DFT results

According to r2SCAN, BaCoO3 (Cmcm) has a largest local spin magnetic moment μ_spin of 1.997 μ_B. In experiments on BaCoO3 (hexagonal, chains of face-sharing CoO6 octahedra, P63/mmc), the ordered moment is 0.53 μB (for Co, neutron powder diffraction).